Simulation summary

zinc chromite (ZnCr2O4) in Fd-3m, cubic by DFT-HSE06 => magnetic moment 0.00 μB/atom
TlAlO2 in Fd-3m, cubic by DFT-r2SCAN => bulk modulus K 107 GPa
FeCo5Ga4 in P4/mmm, tetragonal by DFT-r2SCAN => bulk modulus K 186 GPa
Ba2YTaO6 in I4/m by DFT-HSE06 => calculated electronic band gap 5.08 eV [expt.: Ba2YTaO6 (Fm-3m): band gap 4.6 eV (powder, diffuse reflectance)]
CuRuO4 in Pnc2 by DFT-HSE06 => cell volume per atom 9.9 Å^3/atom
rock-salt yttrium(III) nitride by DFT-HSE06 => calculated electronic band gap 1.10 eV [expt.: band gap 1.5 eV]
monoclinic vanadium(IV) telluride by r2SCAN+rVV10 => E_form -0.45 eV per atom
CsSc(SeO4)2 in P-3, trigonal by DFT-HSE06 => calculated electronic band gap 6.31 eV
NaGaTe2 in I4/mcm, tetragonal by DFT-HSE06 => calculated electronic band gap 0.86 eV
copper(I) chromite (CuCrO2) in P63/mmc, hexagonal by r2SCAN+U => shear modulus G 57 GPa, Young's modulus (Y) 155 GPa
CuMn5Te8 in F-43m, double counting: fixed, kelvin: 600 by r2SCAN+DMFT at 600 K with a fixed double counting, paramagnetic => paramagnetic DMFT band gap 0.0 eV, largest long-lived local moment along one axis in paramagnetic DMFT 4.07 μB, max. local √⟨m_z²⟩ (DMFT) 4.16 μB
Hf4NbSn3 in I4/mcm, tetragonal by r2SCAN+DMFT at 600 K with a fixed double counting => relative DMFT spectral weight of the magnetic ions at the poorer gap edge (taken as 0 for no gap or a gap set by a wide band) 0.00 %
Cu2B2Se3S in C2, monoclinic, (210) face by DFT-r2SCAN => surface energy σ 0.39 J m-2
anti-Ruddlesden-Popper Ba4Sb2O by r2SCAN+rVV10 => E_form -1.81 eV per atom
KSbS2 in C2/c, monoclinic by r2SCAN+rVV10 => E_form -0.87 eV per atom
Sb2TeSe2 in R3m, rhombohedral by r2SCAN+rVV10 => shear modulus G 21 GPa, Young's modulus (Y) 52 GPa